Compound & Symmetry & experiment & Theory & Mean atomic volume [A^3/atom] \\
\hline
potassium hexafluoroarsenate(V) (KAsF6) & R-3m & volume = 14.11 Å³/atom (diffraction) & DFT (r2SCAN) & 14.0 \\
SrBi2O2F4 & I4/mmm & - & r²SCAN+rVV10 & 15.3 \\
Ge2Nb5S10 & Cmcm & - & r²SCAN+rVV10 & 19.2 \\
CdIn2GeP4 & Pmn2_1 & - & r²SCAN+rVV10 & 23.8 \\
strontium yttrium chromium fluoride (Sr3Y8CrF32) & Pm & - & r²SCAN0 & 12.9 \\
K12BaY13SbS25 & R3 & - & DFT (r2SCAN) & 26.3 \\
lutetium copper selenide (LuCuSe2) & Pnma & - & DFT (r2SCAN) & 22.5 \\
TaNbO4F2 & Pmmn & - & r²SCAN+rVV10 & 14.9 \\
Bi31MoAs16S32 & Pm & - & r²SCAN+rVV10 & 25.6 \\
intermetallic TiRu2Al2 & I4/mmm & - & DFT (r2SCAN) & 14.0 \\
Ca2SnAsS6O24 & R3 & - & r²SCANh & 14.4 \\
MoGa6Al7Sb6As7Se & P1 & - & r²SCAN+rVV10 & 25.6 \\
Se3O4 & P3_121 & - & DFT (r2SCAN) & 19.9 \\
LuSiO3 & P41212 & - & DFT (r2SCAN) & 12.2 \\
In8ZrRu(BO3)10 & P1 & - & DFT (r2SCAN) & 10.4 \\
La3AgSnS7 & P63 & - & r²SCAN+rVV10 & 23.6 \\
molybdenum gallium nitride (Mo2GaN) & P6_3/mmc & - & DFT-PBEsol & 12.5 \\
intermetallic Zr4Mn3Fe3Ni2 & C2/m & - & DFT (r2SCAN) & 15.2 \\
nickel manganite (NiMn2O4) & P4_122 & NiMn2O4 (Fd-3m): volume = 10.77 Å³/atom (diffraction) & r²SCAN+U & 10.6 \\
MgCoSc2SbI4 & P3m1 & - & r²SCAN+rVV10 & 29.6 \\
MgCu6Ga6 & Immm & - & DFT (r2SCAN) & 14.1 \\
RbSr2NF2 & P-3m1 & - & r²SCAN+rVV10 & 19.4 \\
potassium copper selenide (KCuSe) & P6_3/mmc & volume = 24.06 Å³/atom (diffraction) & DFT (r2SCAN) & 24.1 \\
lithium aluminum phosphide (Li3AlP2) & Cmce & - & DFT (r2SCAN) & 16.3 \\
GaMo7Si15PO48 & P1 & - & r²SCAN+U & 11.8 \\
LiYbYWO6 & P2_1 & - & DFT (r2SCAN) & 11.5 \\
barium tungsten sulfide (BaWS4) & P2_1/c & - & DFT (r2SCAN) & 28.4 \\
Ba5Mo4O16(AsO4) & P-1 & - & r²SCAN+U & 16.7 \\
SnBiSbTe & R3m & - & r²SCAN+rVV10 & 32.6 \\
K5Li5Tl2Ba5Zn6GeF36 & Cm & - & DFT (r2SCAN) & 13.6 \\
Mn13Si2I24 & P-3 & - & r²SCAN+U+rVV10 & 33.1 \\
calcium vanadium oxide (CaV2O4) & P2_1/c & CaV2O4 (Pnma): volume = 10.54 Å³/atom (diffraction) & r²SCAN+U & 10.6 \\